Computed values

Q: What does DFT-HSE06 give for the (10-10) surface plane of Br2ClCs3 (space group P-3m1, trigonal) (d_slab = 8.7 Å)?
A: The calculated band gap is 4.13 eV.

Task: estimate the HISS result for the (10-10) surface plane of BHf4In2N (space group P-3m1, trigonal) (d_slab = 8.6 Å).
Answer: calculated band gap 0.00 eV

Task: estimate the AM05 result for N5Nb2V2 (space group Cm, monoclinic).
Answer: calculated band gap 0.00 eV

Task: estimate the GFN1-xTB (tight binding) result for SSe4TeW3 (space group P1, triclinic) (remark: doubtful: it relaxed to a cell whose proportions differ from the given one's by over 8%).
Answer: calculated band gap 0.51 eV

Task: estimate the DFT-HSE06 result for the (010) surface plane of MoSiZr (space group Pnma, orthorhombic) (d_slab = 5.2 Å).
Answer: calculated band gap 0.00 eV

Q: What does DFT-r2SCAN give for Bi3In2Sb (space group P-6m2, hexagonal)?
A: The calculated band gap is 0.00 eV.

Q: What does r²SCAN+D3(BJ) give for a sheet of S2Zr (space group R-3m, rhombohedral) (layer count 1)?
A: The calculated band gap is 1.55 eV.
When bulk S2Zr (1T octahedral layered, P-3m1) is measured, the band gap is 1.68 eV.

Task: estimate the DFT-HSE06 result for the (010) surface plane of CdCu2GeSeTe3 (space group Cm, monoclinic) (d_slab = 4.3 Å).
Answer: calculated band gap 1.94 eV